First-principles data

At the MACE-MPA-0 (machine-learned potential) level, NiPdCoFe3 [Amm2, orthorhombic] (-1.5% uniaxial strain along [001]) shows a volume per atom of 12.3 Å^3/atom.
At the DFT (LDA) level, GeSe [Ibam] shows a volume per atom of 22.2 Å^3/atom. Experiment gives GeSe (Pnma) a volume of 22.91 Å³/atom (diffraction).
According to DFT (LDA), SiGe2 [P-3m1, trigonal] has a volume per atom of 21.0 Å^3/atom.
At the DFT-PBEsol level, NbHfSr2O6 [P4/mmm, tetragonal] shows a volume per atom of 13.4 Å^3/atom.